How well do first-principles methods describe Rb2SiF6 (Fm-3m)?

Lattice constant a
- calculated, DFT-PBEsol: 8.399 Å
- calculated, DFT-r2SCAN: 8.386 Å
- lab: 8.47 Å (J1_1 (K2PtCl6 type), diffraction)
- lab: 8.45 Å (K2PtCl6 type)
- lab: 8.44 Å (powder, Debye-Scherrer X-ray diffraction)
- lab: 8.446 Å (293 K, powder X-ray diffraction)

Highest zone-center phonon (calculated without LO-TO splitting)
- calculated, r²SCAN+rVV10: 727 cm⁻¹
- calculated, DFT-r2SCAN: 726 cm⁻¹
- calculated, DFT-PBEsol: 717.5 cm⁻¹
- lab: 732 cm⁻¹ (powder, infrared absorption in Nujol mull)

Density
- calculated, DFT-PBEsol: 3.508 g/cm³
- calculated, DFT-r2SCAN: 3.5 g/cm³
- calculated, r²SCAN+rVV10: 3.64 g/cm³
- calculated, r²SCAN0: 3.55 g/cm³
- lab: 3.34 g/cm³